Computed values

compound & symmetry & theory & average volume per atom [Å³/atom] & lab value \\
\hline
Li$_3$NbSe$_4$ & #215 & DFT-HSE06 & 31.0 & - \\
Mn$_3$As & #63 & DFT-r2SCAN & 15.3 & - \\
MnPO$_3$F & #186 & r2SCAN+rVV10 & 12.0 & - \\
Zr$_2$BeSiS & #187 & DFT-r2SCAN & 16.1 & - \\
YMgPt$_2$ & #194 & DFT-r2SCAN & 19.4 & - \\
Fe$_2$NiIrPt & #99 & DFT-r2SCAN & 13.1 & - \\
Ta2NbO6 & Immm & r2SCAN+D4 & 13.2 & - \\
K$_2$Na$_{13}$Bi$_5$ & #139 & r2SCAN+rVV10 & 28.2 & - \\
AgCuF$_5$ & #2 & DFT-r2SCAN & 13.2 & - \\
La5Bi3Br & P63/mcm & DFT-PBE & 32.0 & volume 31.03 Å³/atom (diffraction) \\
Ca$_3$Mn$_4$Si$_4$ & #139 & DFT-r2SCAN & 19.3 & - \\
NaFe2F7 & C2/c & r2SCAN+U & 14.2 & - \\